Computed values

trigonal WMoSTe3 (space group P3m1), neutral S self-interstitial, 24-atom supercell by DFT (PBE) → maximum local spin moment 0.000 μB
trigonal NiGa2S4 (space group P-3m1), atomically thin sheet, 1L by PBE+D2 (remark: not the ground state) → maximum local spin moment 0.243 μB
cubic RbCaF3 (space group Pm-3m), neutral vacancy on the Rb sublattice, 40-atom supercell by DFT (r2SCAN) (remark: doubtful: the cell's symmetry or starting geometry may have kept it from a lower structure) → maximum local spin moment 0.053 μB
triclinic MnBi2Se4 (space group P-1) by DFT (PBE) (remark: not the ground state) → maximum local spin moment 4.604 μB [lab value: MnBi2Se4 (C2/m): ordered moment 3.45 μB (single crystal, for Mn, 4.2 K, single-crystal neutron diffraction)]
orthorhombic CrSBr (space group Pmmn) by DFT (LDA) → maximum local spin moment 3.206 μB [lab value: ordered moment 3.09 μB (for Cr, at 1.8 K, by neutron diffraction, on a powder)]
rhombohedral MgNiO2 (space group R-3m), (11-20) slab, 8.9 Å thick by DFT (PBE) → maximum local spin moment 1.553 μB
trigonal RbFeMo2O8 (space group P-3m1), (10-10) slab, 14.6 Å thick by DFT (LDA) → maximum local spin moment 1.214 μB
InGaZnO4 (space group R3m), neutral Zn-on-Ga antisite, 28-atom cell by DFT (LDA) → maximum local spin moment 0.200 μB
monoclinic GeSi2O6 (space group C2), neutral vacancy on the Si sublattice, 36-atom supercell by DFT (PBE) (remark: doubtful) → maximum local spin moment 0.807 μB
trigonal Na3Cl2I (space group P-3m1), I-site Te, (0001) biaxial strain ε_∥ = +2.4% (ordered-cell indexing), 1 of 4 sublattice sites by RPBE+D3 → maximum local spin moment 0.321 μB
rhombohedral Bi2RuFeO6 (space group R3), Ru-site Co, 1 out of 4 by DFT (PBE) (remark: not the ground state) → maximum local spin moment 3.467 μB
HfSnMoS6, Sn-site Sb in a sheet, 1 out of 4 by DFT (PBE) (remark: doubtful) → maximum local spin moment 0.746 μB
tetragonal SmOCl (space group P4/nmm) by HSE06+D3(BJ)-ATM → maximum local spin moment 4.887 μB
orthorhombic NiSnO2Cl2 (space group Pmm2), atomically thin sheet, 2 ML by rev-vdW-DF2 → maximum local spin moment 1.527 μB
spinel FeSc2S4 by DFT (PBE) → maximum local spin moment 3.185 μB
cubic perovskite BaRuO3 (space group Pm-3m) by hybrid DFT (HSE06) → maximum local spin moment 1.273 μB
orthorhombic Cd3CoSe2S2 (space group Amm2) by hybrid DFT (HSE06) → maximum local spin moment 2.599 μB
rhombohedral BaTiO3 (space group R3m), Ti-site In, 1 out of 7 by rSCAN → maximum local spin moment 0.069 μB
Cr2I5Br, atomically thin sheet by DFT (r2SCAN) → maximum local spin moment 2.894 μB
monoclinic Li2VO3 (space group Cc), (010) slab, 4.2 Å thick by DFT (PBE) → maximum local spin moment 0.667 μB
cubic VNiSi (space group F-43m), (110) slab, 3.9 Å thick by DFT (PBE) → maximum local spin moment 0.838 μB
monoclinic CrF2 (space group P2_1/c), (001) slab, 9.4 Å thick by DFT (r2SCAN) → maximum local spin moment 3.834 μB
Cs2MnS2 (space group Ibam) by PBEsol+U → maximum local spin moment 4.311 μB
orthorhombic MnCrAl2O4Cl4 (space group Fmm2) by DFT (LDA) → maximum local spin moment 4.016 μB